First-principles data

InGaO3 [R-3], (0001) surface, 4.7 Å film | PBE+D3 (remark: doubtful: it includes the strain energy of another functional's geometry) | γ_surf 1.49 J m⁻²
Ga2TeSe [R3m], sheet, 3 layers | revPBE+D3(BJ) | conduction-band effective mass 0.15 m₀
InAlS3 [P63/mmc], neutral Li interstitial, 30-atom cell | DFT (PBEsol) | largest displacement of a host atom 0.164 Å
1T-TaS2 [P-3m1], sheet, 4 layers | DFT-LDA | work function 5.35 eV [experiment: TaS2 (P-3m1): work function 5.2 eV]
half-Heusler lithium zinc arsenide | hybrid DFT (HSE06) | calculated bandgap energy 1.67 eV [experiment: band gap 1.5 eV (direct)]
ZnCdSSe [P3m1, No. 156] | DFT-LDA | calculated widest gap in the density of states around EF 0.479 eV | calculated HOMO-LUMO gap 0.479 eV [experiment: Cd0.5Zn0.5S0.5Se0.5 (wurtzite, P63mc): band gap 2.45 eV (film, 300 K, optical transmission)]
ordered Mg0.25Zn0.75O [I-42m, No. 121], neutral antisite Mg on the Zn sublattice (Mg_Zn) (site 1 of 2), vs. pure elements, 32 atoms/cell | MACE-MPA-0 (machine-learned potential) | formation enthalpy -2.38 eV
GeSi2N4 [Pm], neutral N vacancy (site 5 of 8), 28-atom cell, from the pure elements | MACE-MPA-0 (machine-learned potential) | formation enthalpy 4.73 eV
MnMg2B6 [C2/m, No. 12] | DFT (PBEsol) | mean atomic volume 8.7 A^3/atom
MoCo2B4 [Immm], (001) surface, 12.4 Å film | DFT (PBEsol) | mean nearest-neighbour (NN) spacing 1.925 Å | separation of the film's two opposite outermost atomic planes 10.60 Å | smallest interatomic separation 1.782 Å
CuGaSTe [R3m], (11-20) surface, 4.0 Å film | hybrid DFT (HSE06) | electron affinity 3.35 eV
Zr2Hf2N3 [R3m, No. 160] | PET-MAD-S 1.6 (machine-learned potential) | formation energy per atom -1.65 eV atom⁻¹